Relaxed structures from a DFT study of interstitial Pt in Sb2Se3 (Pnma)

They can include metastable forms and reference structures, such as a clean host or a free molecule. Learned potentials proposed many of the starting structures, and made any amorphous part.

A periodic cell (1 Pt, 24 Sb and 36 Se atoms, charge +1, atomic moments summing to 0.7 μB), relaxed in r2SCAN+rVV10:
61
Lattice="0 0 -11.609 0 -11.9659 0 -12.0115 0 0" pbc="T T T"
Sb -4.279 -4.688 -11.212
Sb -4.225 -8.695 -11.085
Sb -4.404 -0.665 -11.129
Se -10.463 -5.236 -10.973
Se -10.395 -9.362 -10.915
Se -10.567 -1.295 -10.937
Pt -8.331 -10.636 -10.251
Se -6.689 -4.8 -10.165
Se -6.814 -0.696 -9.985
Se -6.573 -8.669 -9.904
Sb -11.762 -3.286 -9.661
Sb -11.816 -11.297 -9.59
Sb -11.558 -7.247 -9.564
Se -3.388 -6.74 -9.368
Se -3.557 -2.718 -9.419
Se -3.441 -10.767 -9.312
Se -9.569 -11.19 -8.079
Se -9.559 -3.245 -8.063
Se -9.428 -7.202 -8.003
Sb -5.629 -10.751 -7.77
Sb -5.602 -6.782 -7.839
Sb -5.677 -2.816 -7.715
Se -0.642 -9.175 -7.272
Se -0.634 -5.227 -7.274
Se -0.653 -1.208 -7.308
Se -4.459 -8.733 -6.4
Se -4.389 -4.695 -6.403
Se -4.473 -0.814 -6.408
Sb -10.286 -9.211 -6.193
Sb -10.257 -5.227 -6.233
Sb -10.306 -1.367 -6.223
Sb -1.736 -11.208 -5.356
Sb -1.717 -7.192 -5.387
Sb -1.738 -3.251 -5.308
Se -7.517 -2.932 -5.252
Se -7.526 -10.86 -5.218
Se -7.498 -6.785 -5.244
Se -11.378 -11.192 -4.282
Se -11.356 -7.197 -4.286
Se -11.322 -3.197 -4.288
Sb -6.303 -0.907 -3.958
Sb -6.326 -8.81 -3.934
Sb -6.28 -4.865 -3.868
Se -2.514 -9.167 -3.568
Se -2.47 -5.187 -3.531
Se -2.512 -1.209 -3.541
Se -8.626 -8.645 -2.466
Se -8.623 -1.077 -2.501
Se -8.5 -4.85 -2.255
Sb -0.348 -9.162 -2.084
Sb -0.313 -5.175 -1.92
Sb -0.351 -1.168 -1.949
Se -5.375 -10.759 -1.651
Se -5.324 -6.826 -1.522
Se -5.366 -2.762 -1.475
Sb -7.896 -10.813 -1.116
Se -1.528 -11.117 -0.625
Se -1.456 -7.182 -0.604
Se -1.553 -3.183 -0.609
Sb -7.782 -2.857 -0.508
Sb -7.682 -6.764 -0.439

A periodic cell (1 Pt, 24 Sb and 36 Se atoms, charge +1, atomic moments summing to 0.6 μB), relaxed in r2SCAN+rVV10 with forces of up to 0.13 eV/Å left:
61
Lattice="0 0 -11.609 0 -11.9659 0 -12.0115 0 0" pbc="T T T"
Se -11.174 -9.049 -11.103
Sb -4.198 -8.951 -11.12
Sb -4.273 -4.973 -11.084
Sb -4.276 -0.966 -11.09
Se -10.536 -5.017 -10.92
Se -10.508 -1.072 -10.949
Se -6.63 -8.958 -10.018
Se -6.667 -4.954 -9.982
Se -6.679 -1.001 -9.976
Sb -11.817 -3.027 -9.746
Sb -11.984 -6.942 -9.572
Sb -11.931 -11.14 -9.534
Se -3.455 -10.944 -9.299
Se -3.461 -6.969 -9.285
Se -3.418 -2.975 -9.265
Se -9.528 -10.999 -8.272
Se -9.543 -7.073 -8.312
Se -9.514 -3.017 -8.148
Sb -5.63 -10.943 -7.721
Sb -5.638 -6.922 -7.696
Sb -5.565 -2.951 -7.707
Se -0.671 -9.028 -7.34
Se -0.66 -5.079 -7.267
Se -0.648 -0.965 -7.191
Sb -10.198 -9.025 -6.603
Se -4.421 -8.929 -6.363
Sb -10.219 -4.988 -6.433
Sb -10.194 -1.149 -6.355
Se -4.443 -4.963 -6.328
Se -4.436 -0.926 -6.341
Sb -1.69 -3.027 -5.363
Sb -1.758 -10.972 -5.188
Sb -1.807 -7.023 -5.162
Se -7.536 -10.964 -5.144
Se -7.533 -7.037 -5.131
Se -7.527 -3.005 -5.134
Se -11.236 -3.061 -4.463
Se -11.32 -6.931 -4.364
Se -11.298 -11.036 -4.271
Sb -6.214 -9.002 -3.91
Sb -6.381 -1.009 -3.762
Sb -6.387 -5.007 -3.746
Se -2.4 -4.964 -3.487
Se -2.406 -1.093 -3.535
Se -2.507 -9.005 -3.273
Sb -11.158 -8.942 -2.656
Se -8.546 -4.994 -2.166
Se -8.536 -0.961 -2.167
Se -8.298 -8.974 -2.141
Sb -0.207 -4.969 -1.852
Sb -0.237 -1.051 -1.881
Se -5.356 -2.979 -1.463
Se -5.346 -10.966 -1.355
Se -5.34 -6.942 -1.374
Pt -1.221 -9.014 -1.12
Se -1.515 -2.999 -0.602
Se -1.687 -11.376 -0.472
Se -1.642 -6.636 -0.465
Sb -7.749 -2.973 -0.428
Sb -7.695 -10.997 -0.226
Sb -7.688 -6.933 -0.246

A periodic cell (48 Sb and 72 Se atoms), relaxed in r2SCAN+rVV10:
120
Lattice="0 11.9659 11.609 0 11.9659 -11.609 -12.0115 0 11.609" pbc="T T T"
Se -0.649 10.986 -7.28
Se -0.666 14.949 -7.241
Sb -1.746 12.955 -5.352
Sb -1.748 8.971 -5.346
Sb -6.368 10.955 -3.817
Se -2.513 6.953 -3.569
Se -2.532 10.927 -3.541
Se -2.549 14.953 -3.531
Se -8.535 10.969 -2.248
Sb -0.36 2.992 -1.987
Sb -0.362 6.963 -1.979
Sb -0.357 10.946 -1.987
Sb -0.365 14.946 -1.995
Sb -0.372 18.954 -1.971
Se -5.369 8.976 -1.493
Se -5.361 12.966 -1.489
Se -5.362 16.953 -1.482
Se -1.547 4.973 -0.625
Se -1.535 8.936 -0.617
Se -1.533 12.936 -0.629
Se -1.538 16.963 -0.615
Se -1.543 20.975 -0.623
Sb -7.752 8.96 -0.444
Sb -7.745 12.952 -0.437
Sb -4.265 6.992 0.441
Sb -4.255 10.983 0.446
Sb -4.259 14.97 0.442
Sb -4.254 18.949 0.451
Se -10.476 11 0.62
Se -6.649 6.977 1.493
Se -6.639 10.968 1.495
Se -6.636 14.957 1.499
Sb -11.653 12.972 1.979
Se -3.477 4.989 2.25
Se -3.477 8.974 2.252
Se -3.47 12.964 2.253
Se -3.474 16.955 2.256
Se -3.473 20.95 2.255
Se -9.484 9.012 3.549
Se -9.504 12.981 3.574
Se -9.508 16.928 3.588
Sb -5.643 4.996 3.818
Sb -5.647 8.987 3.816
Sb -5.642 12.974 3.812
Sb -5.647 16.966 3.822
Sb -5.645 20.952 3.818
Se -0.653 6.963 4.338
Se -0.631 10.956 4.306
Se -0.618 14.951 4.276
Se -0.621 18.953 4.268
Se -4.466 3.002 5.185
Se -4.473 6.987 5.181
Se -4.471 10.973 5.179
Se -4.468 14.965 5.178
Se -4.468 18.958 5.18
Se -4.465 22.946 5.183
Sb -10.27 6.976 5.361
Sb -10.266 10.961 5.352
Sb -10.284 14.966 5.399
Sb -10.285 18.948 5.39
Sb -1.727 12.953 6.213
Sb -1.731 16.936 6.21
Sb -1.764 4.973 6.272
Sb -1.753 8.965 6.251
Se -7.542 0.992 6.433
Se -7.548 4.976 6.43
Se -7.549 8.963 6.43
Se -7.546 12.952 6.432
Se -7.546 16.942 6.434
Se -7.544 20.935 6.433
Se -11.35 4.986 7.243
Se -11.367 8.951 7.292
Se -11.395 16.954 7.337
Se -11.395 12.951 7.352
Sb -6.37 2.981 7.795
Sb -6.375 6.969 7.786
Sb -6.367 10.957 7.789
Sb -6.362 14.944 7.787
Sb -6.37 18.934 7.797
Se -2.524 10.991 8.039
Se -2.505 14.97 8.021
Se -2.541 6.995 8.071
Se -8.536 2.989 9.364
Se -8.536 6.975 9.365
Se -8.536 10.96 9.359
Se -8.536 14.953 9.355
Se -8.541 18.946 9.359
Sb -0.362 10.983 9.617
Se -5.367 8.974 10.121
Se -5.372 12.963 10.112
Se -5.376 16.952 10.114
Se -1.545 12.988 10.97
Sb -7.751 4.98 11.166
Sb -7.747 8.978 11.175
Sb -7.757 12.962 11.161
Sb -7.756 16.938 11.168
Sb -4.262 10.967 12.047
Sb -4.263 14.963 12.055
Se -10.466 2.994 12.238
Se -10.469 10.929 12.237
Se -10.471 14.944 12.228
Se -10.475 18.973 12.243
Se -10.468 6.949 12.251
Se -6.637 6.982 13.113
Se -6.642 10.97 13.101
Se -6.651 14.957 13.096
Sb -11.656 4.978 13.595
Sb -11.654 8.954 13.602
Sb -11.64 12.951 13.584
Sb -11.647 16.958 13.597
Sb -11.656 20.96 13.599
Se -3.477 12.969 13.858
Se -9.467 16.954 15.146
Se -9.491 8.944 15.18
Se -9.47 12.944 15.15
Sb -5.638 12.974 15.436
Sb -10.246 14.96 16.945
Sb -10.262 10.97 16.974
Se -11.381 8.981 18.911
Se -11.36 12.973 18.879

A periodic cell (1 Pt, 48 Sb and 72 Se atoms, charge +4), relaxed in r2SCAN+rVV10:
121
Lattice="0 11.9659 11.609 0 11.9659 -11.609 -12.0115 0 11.609" pbc="T T T"
Se -0.614 10.952 -7.274
Se -0.612 14.959 -7.252
Sb -1.776 8.974 -5.278
Sb -1.747 12.962 -5.304
Sb -6.262 10.938 -4.115
Se -2.5 6.983 -3.494
Se -2.543 10.929 -3.543
Se -2.548 14.978 -3.55
Sb -0.342 2.944 -2.065
Sb -0.33 6.932 -1.863
Sb -0.353 10.952 -1.902
Sb -0.356 14.947 -1.907
Sb -0.337 18.975 -1.865
Se -5.345 12.975 -1.733
Se -5.433 9.051 -1.491
Se -5.428 16.892 -1.504
Sb -7.822 12.975 -1.322
Se -1.626 12.951 -0.658
Se -1.446 4.901 -0.584
Se -1.573 8.945 -0.588
Se -1.581 16.954 -0.598
Se -1.461 21.009 -0.591
Sb -7.805 8.904 -0.454
Sb -4.317 7.1 0.378
Sb -4.315 18.851 0.374
Sb -4.429 11.073 0.517
Sb -4.424 14.881 0.531
Se -10.322 11.244 0.67
Pt -8.493 12.978 1.141
Se -6.722 7.058 1.433
Se -6.871 11.056 1.618
Se -6.867 14.896 1.627
Sb -11.776 12.957 2.135
Se -3.477 5.084 2.208
Se -3.633 9.099 2.222
Se -3.63 16.851 2.228
Se -3.479 20.852 2.207
Se -3.548 12.973 2.325
Se -9.473 12.966 3.533
Se -9.367 8.972 3.615
Se -9.363 16.94 3.639
Sb -5.64 5.053 3.747
Sb -5.634 20.885 3.76
Sb -5.724 8.998 3.98
Sb -5.705 12.974 3.975
Sb -5.72 16.948 3.989
Se -0.565 6.898 4.14
Se -0.567 19.012 4.117
Se -0.666 10.948 4.299
Se -0.667 14.962 4.291
Se -4.495 3.042 5.104
Se -4.489 22.89 5.108
Se -4.442 7.026 5.171
Se -4.467 10.965 5.247
Se -4.436 18.917 5.183
Sb -10.227 6.882 5.295
Se -4.466 14.975 5.25
Sb -10.228 19.03 5.314
Sb -10.305 10.842 5.512
Sb -10.299 15.064 5.531
Sb -1.7 12.943 6.094
Sb -1.769 4.967 6.314
Sb -1.767 8.967 6.339
Sb -1.777 16.923 6.334
Se -7.559 5.063 6.358
Se -7.556 20.866 6.372
Se -7.531 8.986 6.488
Se -7.53 12.968 6.473
Se -7.527 16.947 6.499
Se -11.358 5.002 7.243
Se -11.333 8.941 7.265
Se -11.336 16.971 7.276
Se -11.38 12.948 7.354
Sb -6.259 3.025 7.48
Sb -6.34 6.973 7.818
Sb -6.34 10.987 7.85
Sb -6.339 18.949 7.831
Sb -6.335 14.937 7.858
Se -2.517 10.944 8.023
Se -2.52 14.97 8.031
Se -2.509 6.956 8.112
Se -8.621 3.09 9.039
Se -8.617 22.847 9.054
Se -8.55 7.009 9.346
Se -8.538 10.99 9.371
Se -8.535 14.941 9.374
Se -8.552 18.924 9.354
Sb -0.343 10.995 9.547
Se -5.376 8.965 10.122
Se -5.351 12.965 10.137
Se -5.375 16.965 10.128
Se -1.55 12.958 10.907
Sb -7.8 5.063 11.138
Sb -7.762 8.986 11.179
Sb -7.75 12.961 11.159
Sb -7.762 16.943 11.181
Sb -4.237 10.932 12.043
Sb -4.233 15.011 12.046
Se -10.517 10.988 12.186
Se -10.52 14.913 12.18
Se -10.334 2.742 12.283
Se -10.491 6.982 12.276
Se -10.512 18.926 12.268
Se -6.72 6.908 13.031
Se -6.613 10.948 13.132
Se -6.609 14.983 13.133
Sb -11.692 8.987 13.566
Sb -11.719 12.952 13.569
Sb -11.703 16.915 13.552
Sb -11.556 5.046 13.836
Se -3.433 12.964 13.84
Sb -11.586 20.852 13.853
Se -9.481 9.025 15.107
Se -9.514 12.952 15.088
Se -9.489 16.883 15.094
Sb -5.665 12.966 15.267
Sb -10.265 10.983 16.917
Sb -10.27 14.932 16.91
Se -7.511 12.962 17.874
Se -11.355 8.947 18.871
Se -11.392 12.956 18.865

A periodic cell (1 Pt, 48 Sb and 72 Se atoms, charge +2), relaxed in r2SCAN+rVV10:
121
Lattice="0 11.9659 11.609 0 11.9659 -11.609 -12.0115 0 11.609" pbc="T T T"
Se -0.645 10.99 -7.255
Se -0.6 14.889 -7.346
Sb -1.725 8.959 -5.434
Sb -1.689 12.921 -5.192
Sb -1.714 16.806 -5.103
Sb -6.353 10.948 -3.866
Se -2.528 6.931 -3.613
Se -2.433 10.864 -3.553
Se -2.448 14.881 -3.2
Se -8.528 10.966 -2.288
Sb -0.366 2.924 -2.051
Sb -0.349 6.861 -2.077
Sb -0.258 10.783 -1.895
Sb -0.248 18.997 -1.882
Se -5.372 8.954 -1.526
Se -5.341 12.927 -1.49
Se -5.343 16.932 -1.494
Pt -1.031 14.894 -1.127
Se -1.554 4.906 -0.692
Se -1.543 8.821 -0.66
Se -1.538 20.965 -0.661
Sb -7.769 8.996 -0.507
Se -1.601 12.559 -0.542
Sb -7.73 12.948 -0.45
Se -1.597 17.223 -0.533
Sb -4.264 6.946 0.417
Sb -4.287 10.938 0.442
Sb -4.25 14.936 0.409
Sb -4.283 18.933 0.444
Se -10.484 10.953 0.549
Se -6.654 6.963 1.487
Se -6.671 10.934 1.523
Se -6.639 14.928 1.479
Sb -11.729 12.93 1.878
Se -3.457 4.965 2.23
Se -3.472 8.924 2.245
Se -3.494 12.939 2.242
Se -3.495 16.923 2.245
Se -3.47 20.945 2.239
Se -9.455 12.883 3.362
Se -9.457 16.903 3.358
Se -9.506 8.895 3.454
Sb -5.699 12.882 3.735
Sb -5.701 16.983 3.74
Sb -5.595 4.952 3.847
Sb -5.616 8.939 3.837
Sb -5.609 20.927 3.828
Se -0.691 14.889 4.2
Se -0.664 10.862 4.268
Se -0.665 18.922 4.262
Se -0.637 6.82 4.351
Sb -10.149 14.888 5.018
Se -4.526 14.929 5.125
Se -4.396 2.965 5.206
Se -4.431 6.945 5.211
Sb -10.177 10.806 5.175
Se -4.48 10.945 5.162
Se -4.478 18.916 5.158
Sb -10.176 18.965 5.16
Se -4.429 22.924 5.207
Sb -10.311 6.883 5.354
Sb -1.708 8.821 6.161
Sb -1.779 12.852 6.202
Sb -1.772 16.905 6.199
Se -7.556 0.977 6.389
Se -7.552 4.941 6.39
Se -7.536 8.954 6.423
Se -7.561 12.921 6.388
Se -7.558 16.934 6.388
Se -7.531 20.904 6.419
Se -11.379 4.917 7.204
Se -11.307 8.87 7.159
Se -11.221 12.777 7.273
Se -11.226 16.994 7.306
Sb -6.22 14.924 7.462
Sb -6.374 2.957 7.757
Sb -6.361 6.934 7.752
Sb -6.364 10.937 7.807
Sb -6.364 18.913 7.808
Se -2.531 10.877 7.995
Se -2.535 14.892 7.986
Se -2.432 6.947 8.072
Sb -11.01 14.88 8.876
Se -8.528 2.963 9.348
Se -8.535 6.926 9.326
Se -8.533 10.937 9.376
Se -8.36 14.933 9.376
Se -8.532 18.923 9.376
Sb -0.35 10.955 9.517
Se -5.375 8.938 10.08
Se -5.407 12.939 10.155
Se -5.405 16.927 10.159
Se -1.551 12.914 10.914
Sb -7.766 8.907 11.112
Sb -7.734 4.944 11.15
Sb -7.732 12.841 11.298
Sb -7.727 17.028 11.311
Sb -4.266 10.974 12.018
Sb -4.274 14.94 12.047
Se -10.517 2.928 12.144
Se -11.14 14.892 12.137
Se -10.489 6.873 12.161
Se -10.513 10.828 12.254
Se -10.509 18.955 12.254
Se -6.665 6.964 13.134
Se -6.654 10.934 13.091
Se -6.644 14.933 13.143
Sb -11.731 4.897 13.477
Sb -11.715 8.82 13.506
Sb -11.713 20.97 13.488
Sb -11.878 12.748 13.676
Sb -11.878 17.034 13.679
Se -3.457 12.933 13.837
Se -9.55 12.93 14.984
Se -9.542 16.849 14.978
Se -9.498 8.921 15.063
Sb -5.596 12.952 15.454
Sb -10.266 14.893 16.747
Sb -10.311 10.921 16.973
Se -11.304 8.939 18.784
Se -11.383 12.899 18.812

A periodic cell (1 Pt, 48 Sb and 72 Se atoms), relaxed in r2SCAN+rVV10:
121
Lattice="0 11.9659 11.609 0 11.9659 -11.609 -12.0115 0 11.609" pbc="T T T"
Se -0.662 11.005 -7.245
Se -0.676 14.934 -7.232
Sb -1.763 12.914 -5.358
Sb -1.769 8.966 -5.311
Sb -6.35 10.954 -3.814
Se -2.527 6.936 -3.558
Se -2.524 10.9 -3.508
Se -2.58 14.925 -3.488
Se -8.52 10.974 -2.252
Sb -0.269 14.693 -2.289
Sb -0.357 3 -2.01
Sb -0.361 6.913 -1.994
Sb -0.345 10.801 -1.924
Sb -0.436 19.018 -1.946
Se -5.375 8.966 -1.494
Se -5.341 12.964 -1.506
Se -5.37 16.96 -1.472
Se -1.854 17.219 -0.746
Se -1.55 4.954 -0.63
Se -1.562 8.843 -0.583
Se -1.431 12.807 -0.644
Se -1.566 21.097 -0.636
Sb -7.761 8.963 -0.449
Sb -7.718 12.961 -0.439
Sb -4.289 6.97 0.441
Sb -4.243 10.976 0.441
Sb -4.231 14.957 0.431
Sb -4.276 18.935 0.492
Se -10.452 11.08 0.585
Se -6.67 6.969 1.502
Se -6.63 10.962 1.491
Se -6.612 14.959 1.485
Sb -11.663 13.016 1.979
Se -3.475 4.976 2.244
Se -3.494 8.96 2.249
Se -3.446 12.958 2.242
Se -3.488 16.958 2.261
Se -3.459 20.945 2.272
Se -9.502 9.028 3.513
Se -9.492 12.996 3.554
Se -9.521 16.924 3.599
Sb -5.643 4.971 3.806
Sb -5.663 8.975 3.81
Sb -5.634 12.964 3.798
Sb -5.662 16.963 3.832
Sb -5.647 20.945 3.797
Se -0.616 14.976 4.222
Se -0.619 10.953 4.32
Se -0.654 19.053 4.302
Se -0.67 6.917 4.387
Se -4.461 2.987 5.188
Se -4.489 6.967 5.168
Se -4.473 10.962 5.167
Se -4.461 14.954 5.166
Se -4.479 18.947 5.187
Se -4.463 22.939 5.184
Sb -10.24 10.935 5.296
Sb -10.276 6.991 5.375
Sb -10.282 14.969 5.376
Sb -10.292 18.958 5.426
Sb -1.771 8.998 6.205
Sb -1.724 12.949 6.157
Sb -1.735 16.922 6.202
Sb -1.779 5.003 6.311
Se -7.533 0.995 6.439
Se -7.564 4.979 6.416
Se -7.554 8.96 6.423
Se -7.533 12.952 6.421
Se -7.549 16.94 6.438
Se -7.543 20.933 6.441
Se -11.347 4.989 7.226
Se -11.353 8.93 7.258
Se -11.383 12.859 7.352
Se -11.425 16.904 7.404
Sb -6.375 2.996 7.786
Sb -6.383 6.967 7.785
Sb -6.367 10.954 7.804
Sb -6.342 14.934 7.774
Sb -6.379 18.931 7.803
Se -2.573 7.063 8.028
Se -2.52 11.023 8.002
Se -2.499 14.973 8
Se -8.55 10.947 9.339
Se -8.517 14.939 9.341
Se -8.534 2.989 9.368
Se -8.543 6.971 9.366
Se -8.564 18.935 9.367
Sb -0.361 11.029 9.582
Se -5.362 8.973 10.097
Se -5.307 12.947 10.056
Se -5.392 16.94 10.117
Se -1.537 13.01 10.958
Sb -7.72 12.969 11.107
Sb -7.75 4.988 11.173
Sb -7.731 8.98 11.174
Sb -7.771 16.941 11.171
Pt -11.945 15.932 11.587
Sb -4.273 10.947 12.04
Sb -4.252 14.944 12.036
Se -10.467 3.01 12.238
Se -10.439 10.783 12.25
Se -10.473 6.913 12.262
Se -10.576 19.099 12.259
Se -10.087 14.629 12.371
Se -6.645 10.958 13.118
Se -6.629 14.934 13.079
Se -6.68 6.982 13.155
Sb -11.583 12.862 13.522
Sb -11.686 21.104 13.526
Sb -11.675 4.96 13.608
Sb -11.667 8.886 13.615
Se -3.472 12.959 13.848
Sb -11.772 17.224 13.823
Se -9.477 16.966 15.082
Se -9.506 8.898 15.214
Se -9.459 12.85 15.197
Sb -5.634 12.962 15.426
Sb -10.245 14.929 16.89
Sb -10.258 10.938 17.025
Se -11.353 13.003 18.829
Se -11.41 8.972 18.909

A periodic cell (1 Pt, 48 Sb and 72 Se atoms, charge -2), relaxed in r2SCAN+rVV10:
121
Lattice="0 11.9659 11.609 0 11.9659 -11.609 -12.0115 0 11.609" pbc="T T T"
Se -0.643 10.941 -7.323
Se -0.609 14.963 -7.342
Sb -1.745 8.912 -5.424
Sb -1.728 12.893 -5.424
Sb -6.345 11.003 -3.743
Se -2.489 10.963 -3.604
Se -2.529 14.959 -3.636
Se -2.572 7.065 -3.504
Sb -0.266 14.96 -2.301
Se -8.548 10.987 -2.25
Sb -0.35 6.935 -2.07
Sb -0.239 10.856 -2.066
Sb -0.391 2.994 -2.024
Sb -0.23 19.064 -2.04
Se -5.346 12.92 -1.604
Se -5.329 8.959 -1.523
Se -1.484 12.929 -0.842
Se -1.485 16.988 -0.837
Se -1.526 5.029 -0.606
Se -1.535 9.022 -0.635
Se -1.54 20.893 -0.625
Sb -7.829 8.901 -0.484
Sb -7.656 12.975 -0.423
Sb -4.305 10.818 0.238
Sb -4.305 19.106 0.258
Sb -4.245 6.929 0.448
Se -10.448 11.019 0.623
Sb -3.752 14.961 0.601
Se -6.665 6.954 1.442
Se -6.6 10.975 1.467
Sb -0.021 13.175 1.511
Se -6.427 14.968 1.479
Sb -0.022 16.736 1.517
Sb -11.654 12.983 1.972
Se -3.514 4.964 2.243
Se -3.502 8.944 2.19
Se -3.499 20.981 2.201
Se -3.412 12.875 2.332
Se -3.409 17.051 2.334
Pt -1.705 14.954 2.376
Se -9.514 8.875 3.494
Se -9.47 12.938 3.53
Se -9.474 16.992 3.528
Sb -5.692 12.993 3.739
Sb -5.696 16.925 3.726
Sb -5.69 4.99 3.841
Sb -5.671 8.959 3.79
Sb -5.676 20.967 3.791
Se -0.65 7.017 4.29
Se -0.721 11.067 4.334
Se -0.718 18.854 4.325
Se -0.671 14.954 4.701
Se -4.469 6.967 5.143
Se -4.485 10.944 5.117
Se -4.512 14.962 5.143
Se -4.489 18.98 5.115
Se -4.474 22.961 5.143
Se -4.47 2.999 5.155
Sb -10.297 6.867 5.224
Sb -10.25 10.855 5.28
Sb -10.246 14.969 5.304
Sb -10.256 19.072 5.28
Sb -1.733 5.066 6.195
Sb -1.748 9.031 6.201
Sb -1.805 12.947 6.318
Sb -1.804 16.959 6.322
Se -7.516 0.998 6.441
Se -7.517 5.003 6.44
Se -7.536 8.983 6.38
Se -7.53 12.959 6.394
Se -7.534 16.968 6.396
Se -7.536 20.945 6.377
Se -11.369 8.928 7.236
Se -11.355 12.956 7.258
Se -11.357 16.964 7.259
Se -11.461 5.016 7.452
Sb -6.306 10.95 7.639
Sb -6.299 18.975 7.629
Sb -6.321 14.961 7.743
Sb -6.351 3 7.803
Sb -6.348 6.955 7.875
Se -2.488 6.988 8.016
Se -2.577 10.884 8.113
Se -2.621 14.964 8.15
Se -8.452 10.956 9.275
Se -8.505 14.957 9.274
Se -8.451 18.966 9.272
Se -8.5 3.001 9.377
Se -8.551 6.969 9.359
Sb -0.355 11.021 9.543
Se -5.342 5.039 10.009
Se -5.327 8.993 10.097
Se -5.344 12.981 10.067
Se -5.343 16.936 10.063
Se -1.526 12.933 11.005
Sb -7.824 9.043 11.123
Sb -7.723 12.972 11.113
Sb -7.72 16.942 11.108
Sb -7.65 4.967 11.196
Se -10.337 10.697 11.943
Se -10.34 19.233 11.947
Se -10.436 14.958 12.027
Sb -4.261 14.964 11.984
Sb -4.243 11.033 12.065
Se -10.462 3.002 12.235
Se -10.444 6.944 12.23
Se -6.658 14.965 13.023
Se -6.611 6.985 13.09
Se -6.664 11.008 13.051
Sb -11.673 9.007 13.349
Sb -11.673 20.921 13.36
Sb -11.66 4.983 13.573
Se -3.512 13 13.857
Se -9.609 13.047 15.043
Se -9.612 16.868 15.043
Se -9.52 9.081 15.102
Sb -5.694 12.977 15.447
Sb -10.298 11.084 16.833
Sb -10.077 14.958 16.802
Se -11.37 9.025 18.853
Se -11.469 12.937 19.071

A periodic cell (1 Pt, 48 Sb and 72 Se atoms, charge -1, atomic moments summing to 0.6 μB), relaxed in r2SCAN+rVV10:
121
Lattice="0 11.9659 11.609 0 11.9659 -11.609 -12.0115 0 11.609" pbc="T T T"
Se -0.627 10.946 -7.308
Se -0.651 14.958 -7.303
Sb -1.674 8.902 -5.316
Sb -1.735 12.893 -5.344
Sb -6.339 10.963 -3.798
Se -2.484 10.881 -3.57
Se -2.529 14.931 -3.579
Se -2.382 6.905 -3.514
Se -8.512 10.951 -2.234
Sb -0.345 14.967 -2.019
Sb -0.344 18.946 -2.017
Sb -0.354 10.931 -1.831
Sb -0.061 3.182 -1.701
Sb -0.073 6.806 -1.696
Se -5.352 8.96 -1.492
Se -5.38 12.973 -1.514
Se -5.351 16.949 -1.474
Se -1.554 12.994 -0.669
Se -1.536 16.958 -0.678
Se -1.551 20.915 -0.664
Se -1.582 4.987 -0.508
Sb -7.757 8.927 -0.46
Se -1.671 9.207 -0.432
Sb -7.704 12.841 -0.337
Sb -4.201 10.912 0.433
Sb -4.25 14.953 0.446
Sb -4.258 18.971 0.427
Sb -4.282 6.979 0.452
Se -10.473 11.036 0.576
Se -6.666 6.971 1.498
Se -6.677 10.965 1.474
Se -6.619 14.929 1.528
Sb -11.738 12.912 1.972
Se -3.459 16.957 2.233
Se -3.453 20.963 2.247
Se -3.501 4.995 2.279
Se -3.53 8.983 2.281
Se -3.447 12.949 2.251
Se -9.423 9.079 3.431
Se -9.501 12.988 3.533
Se -9.476 16.958 3.562
Sb -5.692 4.992 3.819
Sb -5.639 12.954 3.779
Sb -5.636 16.953 3.791
Sb -5.636 20.952 3.783
Sb -5.697 8.99 3.861
Se -0.54 14.932 4.102
Se -0.543 18.981 4.104
Se -0.653 6.989 4.31
Se -0.629 10.999 4.297
Se -4.483 2.992 5.175
Sb -10.186 7.038 5.195
Se -4.49 6.991 5.169
Se -4.479 10.952 5.194
Se -4.469 14.942 5.155
Se -4.468 18.958 5.153
Se -4.473 22.948 5.191
Sb -10.251 10.961 5.341
Sb -10.272 14.918 5.354
Sb -10.275 18.995 5.362
Sb -1.744 4.99 6.241
Sb -1.735 9.053 6.271
Sb -1.674 13.042 6.297
Sb -1.922 16.956 6.322
Se -7.535 4.984 6.386
Se -7.524 12.961 6.433
Se -7.529 16.948 6.411
Se -7.529 20.938 6.431
Se -7.549 0.995 6.465
Se -7.546 8.973 6.468
Se -11.331 4.987 6.816
Se -11.264 8.897 7.214
Se -11.348 12.94 7.268
Se -11.387 16.958 7.296
Sb -6.319 14.954 7.744
Sb -6.329 18.942 7.745
Sb -6.357 3.008 7.784
Sb -6.351 6.954 7.779
Sb -6.335 10.963 7.812
Se -2.53 7.015 8.032
Se -2.489 11.068 8.045
Se -2.376 15.042 8.1
Pt -10.397 5.004 9.081
Se -8.553 3.043 9.345
Se -8.502 14.975 9.324
Se -8.504 18.928 9.328
Se -8.548 6.917 9.352
Se -8.515 10.986 9.376
Sb -0.353 11.012 9.784
Se -5.387 8.955 10.096
Se -5.353 12.981 10.123
Se -5.357 16.953 10.147
Sb -7.762 13.004 11.14
Sb -7.759 4.981 11.17
Se -1.665 12.735 11.184
Sb -7.762 16.945 11.17
Sb -7.698 9.106 11.29
Sb -4.196 11.038 12.041
Sb -4.283 14.986 12.055
Se -10.479 10.906 12.186
Se -10.485 14.922 12.159
Se -10.482 18.996 12.162
Se -10.504 3.003 12.32
Se -10.512 6.975 12.316
Se -6.623 7.003 13.131
Se -6.67 10.985 13.089
Se -6.663 14.969 13.107
Sb -11.737 9.031 13.595
Sb -11.663 12.992 13.596
Sb -11.61 16.958 13.582
Sb -11.657 20.922 13.604
Sb -11.71 4.988 13.753
Se -3.552 12.951 13.888
Se -9.428 12.865 15.035
Se -9.377 16.955 15
Se -9.502 8.957 15.141
Sb -5.696 12.967 15.499
Sb -10.181 14.903 16.799
Sb -10.255 10.986 16.951
Se -11.261 13.047 18.82
Se -11.346 9.006 18.875
